Mo2PtNi in P2/m was studied in DFT-PBE, where its density equals 12.74 g/cm3, its mean distance to the closest neighbouring atom equals 2.671 Å, its unit-cell edge length a equals 4.538 Å, its lattice parameter b equals 2.819 Å, its lattice parameter c equals 4.748 Å and its β (conventional cell) equals 107.0 °.
WNbC in P3m1 (on the lattice of TaNbC) was studied in WC, where its mean density of states in a window of roughly ±0.2 eV centred on E_F equals 0.394 states/eV per atom and its average Fermi velocity equals 6.058 10⁵ m/s.
Within DFT-r2SCAN, FeCoTe3O8 in C2 is found to have a magnetization M of 0.00 μB per atom.
Within DFT-r2SCAN, Y2ScInN4 in P2/m (remark: without LO-TO splitting) is found to have an ω_max(Γ) of 585 cm^-1.
Experiment gives PbHfO3 (Pbam) at ambient pressure a volume of 14.12 Å³/atom (diffraction). cubic PbHfO3 in Pm-3m (at 3 GPa) was studied in DFT-PBE, where its mean atomic volume equals 14.0 Å3/atom.
As measured, CuTi (P4/mmm) has a volume of 14.08 Å³/atom (diffraction). B2 CuTi was studied in DFT-PBEsol, where its mean atomic volume equals 14.0 Å3/atom.
Within DFT (LDA), CrTiCN in Cm (-1.5% biaxial strain in the (001) plane) is found to have a magnetization M of 0.00 μB per atom.
A two-dimensional crystal of MoSeTe (+3% uniaxial strain along a shortest lattice vector) was studied in PET-OMAD-S (machine-learned potential) (remark: without LO-TO splitting), where its ω_max(Γ) equals 320 cm^-1.
Within LAK, FeNiSi4 in P4/mmm is found to have a mean density of states in a window of roughly ±0.2 eV centred on E_F of 0.371 states/eV per atom.
Within PBE+U, Li2FeF4 in P4122 is found to have a highest spin moment of any atom of 3.780 μB.
Within PBE+D3(BJ), Ga2TeSe in P-6m2 (-1.2% biaxial strain in the (0001) plane) is found to have a unit-cell edge length a of 3.890 Å, a lattice parameter c of 16.35 Å, a density of 5.363 g/cm3, a mean distance to the closest neighbouring atom of 2.504 Å, a shortest Te–neighbor distance in the first coordination shell of 2.627 Å and a maximum first-shell Te–neighbour separation r_max of 2.627 Å.
Within MACE-MPA-0 (machine-learned potential), Li4ZnGeO4 in C2/m (remark: without LO-TO splitting) is found to have an ω_max(Γ) of 723 cm^-1.
Within DFT-PBEsol, Ti3InN in Pm-3m (+2.25% uniaxial strain along [110], other dimensions held) is found to have a strain energy of 3.937 meV atom⁻¹ and a uniaxial tensile stress (negative in compression) of 4.258 GPa.
Within DFT (LDA), Ba2LaTaO6 in C2/m is found to have a calculated band gap of 3.48 eV.
CdTe5 in Pmna (-0.5% uniaxial strain along [010]) was studied in PBE+D3(BJ), where its maximum first-shell Cd–neighbour separation r_max equals 3.076 Å and its average lateral strain equals 0.161 %.
corundum-type Mg4Ta2O9 in P-3c1 (+2.4% biaxial strain in the (11-20) plane) was studied in optB88-vdW, where its calculated band gap equals 4.35 eV.